According to r2SCAN meta-GGA, Ra3CoScO6 in Aea2 has a density ρ of 7.58 g/cm³ and a cohesive energy E_c of 5.38 eV/atom.
According to r2SCAN meta-GGA, the (211) surface of LaNiSn in Pnma (no spin) has a surface energy σ of 0.97 J m-2.
At the r2SCAN+rVV10 level, monoclinic cadmium iodate (Cd(IO3)2) in C2/c shows a cell volume per atom of 14.2 A^3/atom. Experimentally, Cd(IO3)2 (P212121) has a volume of 15.86 Å³/atom (diffraction).
According to r2SCAN+rVV10, tetragonal Cs2HgF4 in I4/mmm has a formation enthalpy of -2.46 eV/atom.
At the r2SCAN+D4 level, 2H-molybdenum ditelluride in P63/mmc shows a density ρ of 7.51 g/cm³ and a signed distance to the hull of all other phases (positive above) of -79 meV/atom. Experiment gives it a density of 7.7 g/cm³.
According to TASK, A-type yttrium oxide has a computed direct–fundamental bandgap difference (TASK) of 0.64 eV.
According to r2SCAN meta-GGA, orthorhombic Ga3AlO6 in Pna21 has a computed band gap of 3.59 eV. Experimentally, Al0.5Ga1.5O3 (alloy, monoclinic beta, C2/m) has a band gap of 5.15 eV (film, XPS energy loss onset).
At the r2SCAN meta-GGA level, tetragonal AgMg2InTe4 in I-42m shows a net spin moment of 0.00 μ_B/atom.